In experiments on ZnSe (F-43m), the shear modulus is 29 GPa (polycrystal, 298 K), the Young's modulus is 75.4 GPa (polycrystal, ultrasonic pulse-echo overlap), the Poisson's ratio is 0.28 (polycrystal, CVD), the C11 is 82.6 GPa (298 K) and the C12 is 49.8 GPa (298 K). We ran revPBE on zinc-blende ZnSe [F-43m] and found that its isotropic shear modulus is 26.4 GPa, its isotropic Young's modulus is 67.8 GPa, its isotropic Poisson's ratio is 0.282, its elastic constant C11 is 74.5 GPa, its elastic constant C12 is 40.5 GPa and its elastic constant C13 is 40.5 GPa.
When MgI2 (P-3m1) is measured, the volume is 34.18 Å³/atom (150 K, diffraction). We ran MACE-MPA-0 (a learned potential that was trained on PBE), at its own relaxed structure and not DFT's on CdI2-type MgI2 and found that its volume is 43.6 Å³ per atom.
Experimentally, Co1 Ge3 La1 (I4mm) has a volume of 18.67 Å³/atom (diffraction). We ran optB88-vdW on Co1 Ge3 La1 [I4mm] and found that its volume is 19.0 Å³ per atom.
We ran rev-vdW-DF2 on NaCaB5O6(OH)6·5H2O [P-1] and found that its isotropic shear modulus is 19.7 GPa, its isotropic Young's modulus is 50.9 GPa, its isotropic Poisson's ratio is 0.291, its elastic constant C11 is 82.4 GPa, its elastic constant C12 is 19.2 GPa and its elastic constant C13 is 21.8 GPa.